Simulation summary

| crystal | symmetry | case | experiment | method | VBM depth below vacuum [eV] |
|---|---|---|---|---|---|
| zinc-blende AlAs | F-43m | (110) surface, 16.2 Å film | AlAs (F-43m): ionisation energy = 6 eV | DFT-PBEsol | 5.35 |
| ordered Cd0.5Hg0.5Te | P3m1 | (11-20) surface plane, 4.6 Å thick film | - | DFT-r2SCAN | 5.59 |
| zinc-blende InP | - | (110) surface plane, 6.2 Å thick film | ionisation energy = 5.69 eV ((110) face, photoelectric threshold) | DFT (LDA) | 5.36 |
| ordered W0.5Mo0.5STe | Cm | two-dimensional structure, 2-layer-thick film | - | rev-vdW-DF2 | 5.20 |
| wurtzite SiC | - | (10-10) surface plane, hydrogen-terminated film, 10.7 Å thick | - | PBE0@PBE | 5.92 |
| Ga3Al2Sb5 | Imm2 | (100) surface, 4.3 Å film | - | DFT-PBEsol | 4.95 |
| alpha-LiAlO2 | - | (11-20) surface plane, 12.7 Å thick film | - | PBEsol+D3 | 5.90 |
| InAlAsSb | P3m1 | (11-20) surface, 13.0 Å film | - | DFT-PBE | 4.89 |